PuNi3-type GdFe3 (R-3m): theory against experiment

### Formation energy
| source | value | notes |
|---|---|---|
| r2SCAN | -0.006 eV/atom | calculated |
| PBE | -0.062 eV/atom | calculated |
| expt. | -37.2 kJ/mol, or -0.09639 eV/atom | formation enthalpy, 298 K, solution calorimetry in molten Al |
| expt. | -37.2 kJ/mol, or -0.0964 eV per atom | formation enthalpy, at 298 K, by solution calorimetry |

### Net moment
| source | value | notes |
|---|---|---|
| r2SCAN | 0.155 μB/atom | calculated |
| PBE | 0.305 μB/atom | calculated |
| expt. | 0.468 μB | saturation moment per atom |
| expt. | 0.4 μB | saturation moment per atom, PuNi3 type |
| expt. | 0.4025 μB | saturation moment per atom, 2 K, SQUID magnetometry |
| expt. | 0.403 μB/atom | at 2 K, by SQUID magnetometry, on a polycrystal |

### Volume
| source | value | notes |
|---|---|---|
| r2SCAN | 15.96 Å³/atom | calculated |
| PBE | 15.39 Å³/atom | calculated |
| expt. | 15.70 Å³/atom | diffraction |